Computed values

## KAg2SbS4 (I-42m)
r²SCAN results
lattice parameter a: 6.854 Å
unit-cell parameter c: 8.649 Å
experiment: a = 6.886, c = 8.438 Å (diffraction)

## Cu2CdSiS4 (Pmn21)
AM05 results
average volume per atom: 19 Å³ per atom
experiment: volume 19.24 Å³/atom (diffraction)

## ilmenite iron titanium trioxide (R-3), lattice parameters and atomic positions from r2SCAN+U
r2SCANh results
theoretical smallest valence-to-conduction band separation at the same k-point: 1.84 eV

## alpha-antimony tritelluride
r2SCAN0 results
theoretical energy band gap: 1.2 eV
experiment: band gap 0.2 eV (layered quintuple-layer structure, scanning tunneling spectroscopy)

## Heusler Co2FeGe
r2SCAN+D4 results
average volume per atom: 12 Å³ per atom

## orthorhombic antimony(III) selenide
r²SCAN results
formation energy: -0.3 eV/atom
experiment: formation enthalpy -128.7 kJ/mol, or -0.26678 eV/atom (298.15 K)

## hcp Tb (P63/mmc)
optB88-vdW results
remark: 4f moments left out
spin moment per Tb atom: 0.00 μB
experiment: ordered moment 9.5 μB (hcp, for Tb, neutron diffraction)

## Ti2Ag (I4/mmm)
r²SCAN results
average volume per atom: 17 Å³ per atom

## beta-sodium tetrahydridoborate (P42/nmc)
r²SCAN results
average volume per atom: 9 Å³ per atom

## tetragonal strontium acetylide (I4/mmm)
r2SCANh results
lattice parameter a: 4.099 Å
unit-cell parameter c: 6.800 Å
experiment: a = 4.12, c = 6.72 Å (CaC2 type)

## 1T-nickel ditelluride
LAK results
longitudinal elastic wave velocity: 2.66 km/s
transverse sound velocity vt: 1.37 km/s
Debye temperature: 117 K

## zincblende indium monoarsenide (F-43m)
r²SCAN results
formation energy: -0.4 eV/atom
experiment: formation enthalpy -58.6 kJ/mol, or -0.304 eV/atom (298 K)

## Cs2CuNbSe4 (Fddd)
r2SCAN+D4 results
average volume per atom: 34 Å³ per atom
experiment: volume 33.39 Å³/atom (293 K, diffraction)

## AlB2-type zirconium boride
r2SCAN+rVV10 results
incompressibility: 246 GPa
experiment: bulk modulus 240.1 GPa (single crystal, 300 K, rectangular parallelepiped resonance)

## chalcopyrite cadmium germanium diarsenide
rVV10 results
elastic stiffness coefficient c33: 67.1 GPa
elastic stiffness coefficient c44: 34.0 GPa
elastic stiffness coefficient c66: 32.1 GPa
experiment: C33 83.4 GPa (chalcopyrite, single crystal, 290 K, ultrasonic wave velocity), C44 42.1 GPa (tetragonal, single crystal, 298 K), C66 40.8 GPa (tetragonal, single crystal, 298 K)

## Gd5Si3 (P63/mcm)
LAK results
formation energy: -0.6 eV/atom

## monazite-type strontium selenate
optB86b-vdW results
average volume per atom: 15 Å³ per atom
experiment: volume 14.52 Å³/atom (diffraction)

## MgTe2O5 (Pbcn)
r²SCAN results
clamped-ion dielectric permittivity ε(∞): 4.15

## CdI2-type germanium(II) iodide
r2SCANh results
theoretical energy band gap: 2.7 eV
experiment: band gap 2.59 eV (optical measurement)

## indium trichloride (C2/m)
RPBE results
lattice parameter a: 6.712 Å
unit-cell edge length b: 11.622 Å
unit-cell parameter c: 7.632 Å
unit-cell angle β: 106.19 degrees
experiment: a = 6.415, b = 11.09, c = 6.292 Å (229.99 K, X-ray diffraction, on the paper's own axes)

## GaBr3 (P21/c)
GGA-PBEsol results
lattice parameter a: 8.989 Å
unit-cell edge length b: 5.790 Å
unit-cell parameter c: 11.035 Å
unit-cell angle β: 107.60 degrees

## zincblende aluminum monophosphide (F-43m)
HSE results
remark: of the electrons alone, at long wavelengths
refractive index n: 2.69
optical anisotropy Δn: 0.000
experiment: refractive index 2.95 (at the band-gap energy)

## wurtzite InN (P63mc)
revTPSS results
longitudinal elastic wave velocity: 5.35 km/s
transverse sound velocity vt: 2.66 km/s
Debye temperature: 355 K
experiment: Debye temperature 660 K (298 K)

## K3SmGa3B12S12I (P6322)
HSE06+D3 results
formation energy: -0.9 eV/atom